Calculated properties

| Compound | Space group | System | Theory | Remark | Result | measured |
|---|---|---|---|---|---|---|
| L10 NiFe | P4/mmm | (110) surface, 7.1 Å film | PET-OMat-S (machine-learned potential) | - | surface energy σ 2.49 J/m2 | - |
| S₃SeSn₂ | P3m1, no. 156 | point defect P_Se, on 1 of 4 sublattice sites | MACE-MPA-0+D3(BJ) (machine-learned potential) | - | energy of substitution 1.63 eV | - |
| RuTi | R-3m, no. 166 | - | DFT (LDA) | - | average DOS within approximately ±0.4 eV of the Fermi level 0.293 states/eV per atom | - |
| Au₃NbSSe₃ | R3m, no. 160 | point defect Ta_Nb, on 1 of 4 sublattice sites | DFT (r2SCAN) | - | calculated largest spacing between adjacent energy levels near the Fermi level 0.622 eV; calculated HOMO-LUMO gap 0.622 eV | - |
| MoNbW₂ (0 1 0) surface | Cmm2, no. 35 | 6.7 Å thick layer | DFT (r2SCAN) | doubtful: it includes the strain energy of another functional's geometry | surface energy σ 3.19 J/m2 | - |
| Al₃NiRu₂ | Cmmm, no. 65 | point defect Fe_Ru, 25% Fe-doped | DFT-PBE | doubtful | average DOS within approximately ±0.4 eV of the Fermi level 0.402 states/eV per atom | - |
| CHf₅N₄ | R-3m, no. 166 | - | DFT-PBE | doubtful: it includes the strain energy of another functional's geometry | formation energy per atom -1.59 eV atom⁻¹ | - |
| Al₂InN₅Sc₂ | R-3m, no. 166 | point defect Va_Al[0], 40-atom host supercell, chemical potentials taken from the elemental phases | DFT-PBE | doubtful: it includes the strain energy of another functional's geometry | formation energy E_f 7.35 eV | - |
| AlAs₃BIn (1 0 0) surface | Imm2, no. 44 | 3.8 Å thick layer | DFT-PBEsol | - | average nearest-neighbor distance 2.256 Å; slab thickness between the outermost nuclei 3.685 Å; minimum atomic pair distance r_min 2.011 Å | - |
| S₅Te₃W₄ | - | two-dimensional structure | DFT (r2SCAN) | doubtful | work function 5.23 eV | - |
| ferroelectric LiNbO₃ | - | - | DFT (r2SCAN) | - | shear modulus (VRH average) 66.91 GPa; modulus of elasticity (Hill average) 168.6 GPa; C11 206.9 GPa; C12 62.28 GPa; C13 69.03 GPa; C33 240.9 GPa | shear modulus = 68 GPa, Young's modulus = 170 GPa, C11 = 198.8 GPa (296 K, ultrasonic velocities), C12 = 55 GPa (single crystal, 298 K), C13 = 75.2 GPa (single crystal, constant electric field), C33 = 245 GPa (single crystal, constant field) |
| CMo (10-10) surface | P6₃/mmc, no. 194 | 10.1 Å thick layer | rVV10 | - | average DOS within approximately ±0.2 eV of the Fermi level 0.410 states/eV per atom | - |
| Ba₂Si (1 1 1) surface | Fm-3m, no. 225 | 13.9 Å thick layer | DFT (r2SCAN) | - | conduction band minimum below the vacuum level 1.55 eV | - |
| MoSeTe | P-6m2, no. 187 | point defect Bi_Te, on 1 of 8 sublattice sites | r2SCAN+rVV10 | doubtful: the moment doesn't fit the electron count, so bands are partly filled on this k-mesh | net spin magnetisation per cell 0.750 Bohr magnetons; maximum spin magnetic moment on a single atom 0.100 Bohr magnetons | - |
| alpha-O₂Pt | P-3m1, no. 164 | two-dimensional structure, 1-layer slab | WC | doubtful: it includes the strain energy of another functional's geometry | formation energy per atom -0.52 eV atom⁻¹ | - |
| orthorhombic O₅V₂ | Pmmn, no. 59 | - | hybrid DFT (HSE06) | - | calculated largest spacing between adjacent energy levels near the Fermi level 3.370 eV; calculated HOMO-LUMO gap 3.370 eV | optical gap = 2.3 eV (orthorhombic layered (Pmmn), single crystal, 300 K, transmission EELS) |
| Ge₃Ni₂PdTaTi₂ | Amm2, no. 38 | - | DFT (LDA) | doubtful: it includes the strain energy of another functional's geometry | enthalpy of mixing ΔH_mix from the Amm2 end members Ti₂TaPd₃Ge₃ and Ti₂TaNi₃Ge₃ 3.441 meV atom⁻¹ | - |
| C₃HfTa₂ (10-10) surface | P-3m1, no. 164 | 11.0 Å thick layer | DFT-PBE | doubtful: it includes the strain energy of another functional's geometry | surface energy σ 3.71 J/m2 | - |
| CHfNZr | R3m, no. 160 | point defect Pb_Zr, 6.25% Pb-doped | DFT-PBEsol | - | average DOS within approximately ±0.4 eV of the Fermi level 0.182 states/eV per atom | - |
| O₂PbSn | P4/nmm, no. 129 | two-dimensional structure, thickness of 3 layers | rev-vdW-DF2 | - | average nearest-neighbor distance 2.278 Å; distance between the outermost atomic planes 12.52 Å; average layer-to-layer distance 5.065 Å | - |
| AlInO₃ | Cc, no. 9 | - | DFT-PBEsol | - | a 9.815 Å; cell length b 6.080 Å; unit-cell parameter c 5.412 Å; theoretical density 4.189 g cm⁻³; average nearest-neighbor distance 1.834 Å; cell angle beta (conventional cell) 111.3 deg | - |
| As₃BGa₂ | P3m1, no. 156 | - | DFT-PBE | - | formation energy per atom -0.04 eV atom⁻¹ | - |
| NiPd₅ | P-3m1, no. 164 | - | MEAM (force field) | - | shear modulus (VRH average) 53.94 GPa; modulus of elasticity (Hill average) 148.0 GPa; C11 285.0 GPa; C12 158.9 GPa; C13 139.9 GPa; C33 290.0 GPa | - |
| Cd₃O₄Zn | Pm-3m, no. 221 | - | DFT (r2SCAN) | - | formation energy per atom -1.25 eV atom⁻¹ | - |